MS2 run on monoclinic TiPdSi₂ (P2₁/m, #11), (1 0 0)-oriented surface, film thickness 9.7 Å (remark: doubtful: it includes the strain energy of another functional's geometry) finished: surface energy γ = 1.5 J/m^2
PBE0 run on tetragonal Ca₄ZnO₅ (I4/m, #87) finished: computed max. energy gap near E_F = 5.268 eV, computed ε(lowest unoccupied) − ε(highest occupied) = 5.268 eV
PBEsol run on monoclinic Mg₂CdZnO₄ (Pm, #6), substitutional Fe on the Zn site (Fe_Zn), biaxially strained by -1% in the ordered crystal's own (001) plane, 1 out of 4 (remark: doubtful: the moment doesn't fit the electron count, so bands are partly filled on this k-mesh) finished: total spin magnetic moment of the cell = 4.4 μB, maximum spin magnetic moment on a single atom = 3.691 μB
PBE run on bcc In finished: mean atomic volume = 27 Å3/atom [experiment: In (I4/mmm): volume 26.02 Å³/atom (diffraction)]
PBE run on beta′-MgAg finished: unit-cell parameter a = 3.333 Å, crystallographic density D_x = 5.926 g cm⁻³, mean nearest-neighbor separation = 2.887 Å, average distance d_avg from Mg to the 8 nearest atoms = 2.887 Å [experiment: a = 3.32 Å (B2), density 6.05 g/cm³ (beta', single crystal, 250 K)]
rSCAN run on CsCl-type CsI (Pm3̄m, #221), (1 1 0)-oriented surface, film thickness 9.6 Å finished: computed VBM–CBM gap = 4.0 eV [experiment: bulk CsI (Pm-3m): band gap 6.4 eV]
PBE+D3 run on monoclinic Au₃Cd₂ (C2/m, #12) finished: density of states N(E) averaged over approximately E_F ± 0.2 eV = 0.267 states/eV per atom
PBEsol run on wurtzite BeTe (P6₃mc, #186), (112̄0)-oriented surface, film thickness 4.0 Å finished: computed smallest valence-to-conduction band gap at the same k-point = 2.860 eV [experiment: bulk BeTe (F-43m): smallest direct gap 4.1 eV (298 K)]
r2SCAN+rVV10 run on 2H-CuInO2 (P63/mmc), (11-20) surface, 8.4 Å film finished: surface energy γ = 1.2 J/m^2
PW91 run on rhombohedral ScAlIn₂O₆ (R3, #146) (remark: doubtful) finished: harmonic mean of the directional hole effective masses = 2.559 mₑ
SevenNet-l3i5 (machine-learned potential) run on HfZrSe4, neutral Hf-on-Zr antisite in a sheet, 36-atom cell, from the pure elements finished: E_form = -0.1 eV
PBE run on monoclinic FeTi₂S₄ (C2/m, #12), (0 0 1)-oriented surface, film thickness 5.0 Å (remark: doubtful) finished: work function = 4.9 eV
r2SCAN run on orthorhombic Pb₃GeSn₂ (Imm2, #44) finished: density of states N(E) averaged over approximately E_F ± 0.2 eV = 0.158 states/eV per atom
LDA run on rock salt GeTe (Fm3̄m, #225) finished: unit-cell parameter a = 5.845 Å, crystallographic density D_x = 6.660 g cm⁻³ [experiment: a = 6 Å (cubic rock-salt), density 6.16 g/cm³ (cubic, 298 K)]
PBE run on Sn2Pb3Si3 (P3m1) finished: unit-cell parameter a = 4.415 Å, unit cell dimension c = 15.21 Å, crystallographic density D_x = 6.099 g cm⁻³, mean nearest-neighbor separation = 2.688 Å, smallest interatomic separation = 2.605 Å
PBE run on 4H-Ag, (0001)-oriented surface, film thickness 7.1 Å finished: work function = 4.4 eV [experiment: Ag (phase not stated): work function 4.46 eV (average over surfaces)]
PBEsol run on Fe3Si (Fm-3m), (110) surface, 5.9 Å film finished: density of states N(E) averaged over approximately E_F ± 0.2 eV = 0.985 states/eV per atom, near-E_F spin polarization = -40.04 %, maximum spin magnetic moment on a single atom = 2.600 μB
PBEsol run on orthorhombic ordered CdS₀.₈₇₅Se₀.₁₂₅ (Cmmm, #65), neutral Cd vacancy defect (v_Cd) (site 4 of 4), 32-atom supercell (remark: doubtful: the moment doesn't fit the electron count, so bands are partly filled on this k-mesh) finished: computed ε(lowest unoccupied) − ε(highest occupied) = 0.000 eV
r2SCAN run on orthorhombic TiTaAl₄ (Amm2, #38), (0 1 0)-oriented surface, film thickness 5.8 Å (remark: doubtful: it includes the strain energy of another functional's geometry) finished: surface energy γ = 1.9 J/m^2
PBE run on monoclinic Mg₈ZnCdO₁₀ (C2/m, #12) finished: crystallographic density D_x = 4.372 g cm⁻³, mean nearest-neighbor separation = 2.103 Å, unit-cell parameter a = 5.283 Å, length of lattice vector b = 15.36 Å, unit cell dimension c = 5.283 Å, β (conventional cell) = 109.4 °
LDA run on NbS₂, neutral S vacancy defect (v_S) in a sheet, 36-site supercell, μ_S at the S-rich limit (remark: doubtful: it includes the strain energy of another functional's geometry) finished: E_form = 1.9 eV
revPBE run on RuNi, (110) film, about 9 Å thick ({100} on the underlying cubic axes), with W for the outermost Ru finished: density of states N(E) averaged over approximately E_F ± 0.2 eV = 1.311 states/eV per atom
rev-vdW-DF2 run on orthorhombic Hf₂Ti₂CN (Cmmm, #65), (0 1 0)-oriented surface, film thickness 11.4 Å (remark: doubtful: it includes the strain energy of another functional's geometry) finished: surface energy γ = 2.8 J/m^2
PBE run on hexagonal NaAg₂ (P6/mmm, #191), substitutional In on the Ag site (In_Ag), 1-in-18 replacement (remark: doubtful: it includes the strain energy of another functional's geometry) finished: ΔE_sub = -0.2 eV
PBE0@PBE run on trigonal ordered AlAs₀.₅Sb₀.₅ (P3m1, #156), (112̄0)-oriented surface, film thickness 8.4 Å finished: electron affinity (EA) = 3.3 eV
PBE run on 3R-AgInO₂, (101̄0)-oriented surface, film thickness 5.8 Å finished: surface energy γ = 1.0 J/m^2
PBEsol run on monoclinic Sc₂AlGaO₆ (Cm, #8) finished: CBM effective mass = 0.53 mₑ
PET-MAD-S 1.6 (machine-learned potential) run on W3Mo (Cmmm) finished: E_f = 0.0 eV per atom
HSE06 run on brookite TiO₂ finished: computed smallest valence-to-conduction band gap at the same k-point = 3.807 eV [experiment: band gap 3.2 eV (brookite)]
PBE run on InAlAsSb (R3m), neutral In vacancy, 28-atom cell finished: density of states N(E) averaged over approximately E_F ± 0.4 eV = 0.234 states/eV per atom
r2SCAN run on monoclinic Ge₂CSi₇ (Cm, #8) finished: mean atomic volume = 18 Å3/atom
PBEsol run on cubic Ac (Fm3̄m, #225), (1 1 0)-oriented surface, film thickness 7.8 Å finished: work function = 2.9 eV